First-principles data

Within HSE06, O at the N position (O<sub>N</sub>) (site 3 of 3) in Ti<sub>4</sub>CrN<sub>5</sub> (R-3m, no. 166) (dopant: O, 6.67%) is found to have a density of states within about 0.4 eV of the Fermi level of 0.272 states/eV per atom, a spin polarisation near the Fermi level of -22.40 %, a net spin moment of the cell of 6.155 μB and a largest spin moment on one atom of 2.514 μB.
TaRh5Ga4 (P4/mmm) was studied in PBEsol, where its density of states within about 0.4 eV of the Fermi level equals 0.378 states/eV per atom.
La<sub>2</sub>ScTiO<sub>6</sub>(010) surface (P2<sub>1</sub>/c, no. 14) (t<sub>film</sub> = 8.5 Å) was studied in r2SCAN+D3(BJ)-ATM, where its ionization energy equals 2.87 eV.
Within r2SCAN, a neutral Ga-on-Al antisite (site 2 of 3) in GaAl5Sb6 (R3) (48-atom cell, from the pure elements) is found to have a defect formation energy of 0.10 eV.
Within r2SCAN, the (110) surface of GaInAs2 (Pmc21) (3.6 Å film) is found to have a surface energy of 0.45 J/m2.
Within HSE06, MgIn<sub>6</sub>Sn<sub>2</sub>(11-20) surface (P-3m1, no. 164) (t<sub>film</sub> = 10.3 Å) (remark: doubtful) is found to have a density of states within about 0.2 eV of the Fermi level of 0.311 states/eV per atom.
LaNiGe<sub>2</sub>(001) surface (Cmcm, no. 63) (t<sub>film</sub> = 4.2 Å) was studied in SG4, where its density of states within about 0.2 eV of the Fermi level equals 0.888 states/eV per atom.
Cl at the O position (Cl<sub>O</sub>) (site 3 of 4) in Ba<sub>2</sub>VO<sub>4</sub> (P2<sub>1</sub>/c, no. 14) (substituted fraction x = 1/16) was studied in PBEsol, where its density of states within about 0.4 eV of the Fermi level equals 0.375 states/eV per atom, its spin polarisation near the Fermi level equals 87.74 %, its net spin moment of the cell equals 5 μB and its largest spin moment on one atom equals 1.254 μB.
As measured, BaMgGe (P4/nmm) has a volume of 28.42 Å³/atom (diffraction). Within HSE06, BaMgGe (Pnma, no. 62) is found to have a volume of 28.3 Å³/atom.
ordered Zr<sub>0.6</sub>Ti<sub>0.4</sub>N(010) surface (Immm, no. 71) (t<sub>film</sub> = 8.9 Å) was studied in HSE12s, where its theoretical band gap equals 0.00 eV.
A neutral S-on-Se antisite (next to 3 Pt) in Sn3PtS6Se2 (P3m1) (36-atom cell) was studied in LDA, where its theoretical widest gap near the Fermi level equals 0.356 eV and its theoretical gap between filled and empty levels equals 0.356 eV.
CrW<sub>5</sub>Os<sub>2</sub>S<sub>8</sub> (P1, no. 1) was studied in MACE-MPA-0 (machine-learned potential), where its bulk modulus equals 146 GPa.
Pb substituting for Cu in Pt7Cu (Fm-3m) (1 in 4) was studied in r2SCAN (remark: doubtful), where its substitution energy equals 0.36 eV.
Within PBEsol, Br substituting for O (site 2 of 6) in Sc3ZrO6 (P21/m) (1 in 24) is found to have a density of states within about 0.4 eV of the Fermi level of 0.149 states/eV per atom.
Ti<sub>5</sub>O (C2/c, no. 15) was studied in r2SCAN, where its lattice constant a equals 9.902 Å, its lattice constant b equals 5.101 Å and its lattice constant c equals 7.577 Å.
Within HSEsol, KCrOsO<sub>6</sub>(11-20) surface (P312, no. 149) (t<sub>film</sub> = 7.6 Å) (remark: not the ground state) is found to have a largest spin moment on one atom of 1.805 μB.
Within HSE06, LuPdSn (P31m) is found to have a density of states within about 0.4 eV of the Fermi level of 0.328 states/eV per atom.
Pt<sub>5</sub>Ni<sub>4</sub>Cu(110) surface (P4/mmm, no. 123) (t<sub>film</sub> = 3.8 Å) was studied in PBEsol, where its density of states within about 0.2 eV of the Fermi level equals 1.592 states/eV per atom, its spin polarisation near the Fermi level equals -47.72 % and its largest spin moment on one atom equals 0.821 μB.
Zn substituting for In (next to 1 In and 11 Pd) in Pd13In3 (Amm2) (1 in 6) was studied in r2SCAN, where its substitution energy equals 0.56 eV.
Sr2Ag3Zn (Fmmm) was studied in r2SCAN, where its lattice constant a equals 8.380 Å, its lattice constant b equals 9.326 Å and its lattice constant c equals 16.18 Å.
Within r2SCAN+SOC, Pt at the Au position (Pt<sub>Au</sub>) (14-fold site) in CaAu<sub>6</sub>Si<sub>2</sub> (P4/mmm, no. 123) (substituted fraction x = 1/24) is found to have a density of states within about 0.4 eV of the Fermi level of 0.269 states/eV per atom.
Within HISS, TaAuAg(110) surface (P4/nmm, no. 129) (t<sub>film</sub> = 6.0 Å) (remark: doubtful: it includes the strain energy of another functional's geometry) is found to have a surface energy of 1.72 J/m2.
In6Al3GaP2As8 (C2) was studied in MACE-MPA-0 (machine-learned potential), where its volume equals 26.4 Å³/atom.
Within rVV10, a 2D form of ordered W<sub>0.2</sub>Mo<sub>0.8</sub>S<sub>2</sub> (Cm, no. 8) (1L) (remark: doubtful) is found to have a hole mass (harmonic mean over directions) of 3.187 m_e.